{"compound": "KB2BiO6", "space_group": "No. 148", "system": "on the lattice of KB2SbO6", "method": "r2SCAN meta-GGA", "calculated bandgap [eV]": 2.38}
{"compound": "AgZr2Au3 intermetallic", "space_group": "No. 123", "method": "PET-OMAD-S (machine-learned potential)", "enthalpy of formation [eV per atom]": -0.41}
{"compound": "AgLuSSe", "space_group": "No. 166", "method": "r2SCAN meta-GGA", "ε(0)": 21.2}
{"compound": "tantalum pentoxide (Ta2O5)", "space_group": "No. 12", "method": "MS2", "remark": "doubtful: a label or description may not fit the structure that was computed", "calculated smallest direct gap [eV]": 3.526, "observed": "Ta2O5 (Amm2): band gap = 4.0 eV (powder, diffuse reflectance)"}